SrZn4Cu (space group #65) / PET-OMAD-S (machine-learned potential) / volume: 17.2 Å³/atom
AgTcO4 (space group #88) / SevenNet-0 (machine-learned potential) / volume: 14.6 Å³/atom; vs measured: volume 13.84 Å³/atom (100 K, diffraction)